[DFT (PBEsol)] monoclinic ZnSnAsP (No. 9), (010) face, 12.2 Å film: electron affinity χ = 4.52 eV
[DFT (PBEsol)] trigonal LiFeSSe (No. 156), (11-20) face, 7.0 Å film (remark: doubtful): near-Fermi-level density of states (DOS, window half-width ≈ 0.2 eV) = 0.774 states/eV per atom
[DFT (r2SCAN)] TaMoTeSe3, sheet: enthalpy of mixing from the two-dimensional end members TaMoTe4 and TaMoSe4 of the same structure type = -5.701 meV atom⁻¹
[DFT (PBEsol)] GaBAl2N4 (Pm): computed E_g = 3.67 eV
[DFT (PBEsol)] GeSi9C2 (Pm), neutral Si-on-C antisite (site 1 of 2), 24-atom cell, from the pure elements: formation energy E_f = 0.25 eV
[revPBE] monoclinic ordered PdSi0.5Ge0.5 (No. 4) (remark: doubtful: it includes the strain energy of another functional's geometry): formation energy referenced to the P213 phases of PdSi and PdGe = -9.016 meV atom⁻¹
[DFT-LDA] Co3RuSi8 (Pm-3m): atomic volume = 12.8 Å³/atom
[PBE+D3] rhombohedral indium aluminum oxide (InAlO3) (No. 161), (11-20) face, 7.7 Å film (remark: doubtful: it includes the strain energy of another functional's geometry): surface energy = 1.46 J/m2
[hybrid DFT (HSE06)] pyrite-type ZnSe2 (No. 205), (110) face, 4.5 Å film: computed E_g = 2.02 eV
[DFT-LDA] alpha-GeSe (Pnma), sheet, 2 layers: electron affinity χ = 3.80 eV [experiment: GeSe (Pnma): electron affinity = 4.27 eV (ionisation energy less the band gap)]
[PBE+D4] Li4SSe (R-3m): enthalpy of formation = -1.33 eV/atom
[DFT (PBEsol)] HfZrSiGeO8 (I-4) (remark: doubtful: it includes the strain energy of another functional's geometry): enthalpy of formation = -2.96 eV/atom
[DFT-LDA] tetragonal indium gallium phosphide (InGa2P3) (No. 119), (100) face, 5.9 Å film: computed E_g = 0.22 eV
[DFT (PBEsol)] rhombohedral ordered PdTe0.75S1.25 (No. 146) (remark: doubtful: it includes the strain energy of another functional's geometry): enthalpy of formation = -0.26 eV/atom
[optB88-vdW] rock salt HfC (No. 225): atomic volume = 12.6 Å³/atom
[HSE06@PBE] ilmenite ZnSnO3, (10-11) face, 8.8 Å film: IP = 8.24 eV
[PET-OMat-S (machine-learned potential)] orthorhombic PtNi3Ge2Si2 (No. 38): enthalpy of formation = -0.33 eV/atom
[DFT (PBE)] TiAlO3 (R-3), (11-20) surface, 9.9 Å film: avg. NN distance r_NN = 1.872 Å, film thickness (nucleus to nucleus) = 9.143 Å, minimum nearest-neighbour distance = 1.791 Å
[DFT (PBEsol)] monoclinic GeSi2O6 (No. 5), neutral Ge vacancy, 36-atom cell: mean outward displacement of first-shell atoms from the defect site = -0.150 Å, maximum atomic displacement in the host lattice = 0.323 Å
[DFT (PBE)] rhombohedral ordered MgTe0.25Se0.75 (No. 160), substitutional Br impurity at the Se site (site 1 of 3), under -3% of biaxial strain in the (0001) plane (on the ordered crystal's own axes), 1 in 12: substitution energy = 1.65 eV
[optB88-vdW] trigonal MoSSe (No. 164), 2D sheet, 1 layer (remark: doubtful): IP = 5.44 eV
[PET-OMAD-S+D3(BJ) (machine-learned potential)] monoclinic NbS2Cl2 (No. 12), 2D sheet, 1 layer: cleaving energy = 0.43 J/m2
[PBE+D3(BJ)] trigonal ordered HfS0.5Se0.75Te0.75 (No. 156), substitutional Bi impurity at the Se site (site 1 of 3), 1 in 9: near-Fermi-level density of states (DOS, window half-width ≈ 0.4 eV) = 0.292 states/eV per atom
[DFT (PBEsol)] cubic ordered Al0.75Ga0.25As (No. 215), neutral Ga self-interstitial, 32-atom cell: maximum atomic displacement in the host lattice = 0.251 Å